When the (101) face of Al5Ni2RuTi2 (P4/mmm, #123) (8.6 Å thick layer) is calculated with DFT (PBEsol), the computed band gap is 0.00 eV.
When a film, in (100) orientation, of InPtRhHf (ca. 8 Å thick, outermost indium exchanged for thallium) is calculated with HSE06 hybrid DFT, the computed band gap is 0.00 eV.
When KCl2F (P4/mmm, #123) is calculated with DFT-LDA, the computed band gap is 2.16 eV.
When the (110) surface of RuIrCuAl (P4mm) (4.0 Å film) is calculated with PBEsol+DMFT, the computed band gap is 0.00 eV.
When a film, in (100) orientation, of CuIr (film thickness ~11 Å, {111}-oriented with respect to the parent cubic axes, Pt in place of the outermost Cu) is calculated with HISS, the computed band gap is 0.00 eV.
We ran HISS on the (110) face of GaCoRuMn (F-43m, #216) (4.1 Å thick layer) and found that its computed band gap is 0.00 eV.
We ran WC on Cu6TiY (Pmm2, #25) and found that its computed band gap is 0.00 eV.
We ran HSE06 hybrid DFT on the (110) face of quaternary Heusler SnCoRhMn (6.4 Å thick layer) and found that its computed band gap is 0.00 eV.
We ran DFT-LDA on In2Fe3Si3 (P-1, #2) (remark: doubtful: the gap is so narrow that the bands may be crossed or inverted) and found that its computed band gap is 0.06 eV.
We ran HSE06 hybrid DFT on the (100) face of ZrHf4C2N3 (C2/m, #12) (18.6 Å thick layer) and found that its computed band gap is 0.00 eV.
When CuNiLaSi2 (P4/nmm, #129) is calculated with r2SCAN+rVV10, the computed band gap is 0.00 eV.
When BiLa4As2Te (P2/m, #10) is calculated with HSE06 hybrid DFT, the computed band gap is 0.00 eV.
We ran HSE06 hybrid DFT on NaSbS2 (C2/m, #12) and found that its computed band gap is 1.55 eV. Experiment gives NaSbS2 (monoclinic, C2/c) a band gap of 1.73 eV (powder, 300 K, UV-Vis diffuse reflectance).
When the (100) face of ordered MgSe0.8Te0.2 (I-4m2, #119) (6.4 Å thick layer) is calculated with HSE06 hybrid DFT, the computed band gap is 2.89 eV.
We ran HISS on the (10-10) face of β-SrCN2 (5.7 Å thick layer) and found that its computed band gap is 2.07 eV.
When the (11-20) face of Al2GaN2P (P3m1, #156) (8.3 Å thick layer) is calculated with HSE06 hybrid DFT, the computed band gap is 1.36 eV.